Calculated properties

formula & symmetry & case & method & remark & result & measured \\
\hline
MoSiC2 & P63mc & - & r²SCAN & doubtful: it includes the strain energy of another functional's geometry & formation energy per atom 0.2 eV per atom & - \\
Pb$_3$SeTe$_2$ & P3m1 & - & r²SCAN & - & volume 43 A^3/atom & - \\
FeMn3Zn4 & P4/mmm & +3% biaxial strain in the (001) plane & GGA-PBE & - & magnetic moment per atom 1.3 μB per atom & - \\
monoclinic potassium chlorostannate & - & - & GGA-PBE & - & volume 31 A^3/atom & K2SnCl6 (P4/mnc): volume 27.61 Å³/atom (diffraction) \\
Ta$_5$MoN$_6$ & Pmm2 & - & GGA-PBEsol & - & formation energy per atom -1.2 eV per atom & - \\
AuCu3-type YIn$_3$ & Pm$\bar{3}$m & - & PET-OMat-S (machine-learned potential) & - & volume 25 A^3/atom & volume 24.33 Å³/atom (diffraction) \\
RuNiSi2 & P21 & - & DFT-LDA & - & Hill-averaged shear modulus G$_H$ 106.7 GPa; E$_{VRH}$ 279.1 GPa; Poisson's ratio from the Hill-averaged bulk and shear moduli 0.307; polycrystalline longitudinal elastic wave velocity v$_l$ 7.101 km/s; v$_t$ (polycrystal) 3.746 km/s; θ$_D$ from elastic constants 547.9 K & - \\
FePtNi$_2$ & Pmmm & -2.4% equibiaxial strain in (001) & EAM (force field) & - & volume 11 A^3/atom & - \\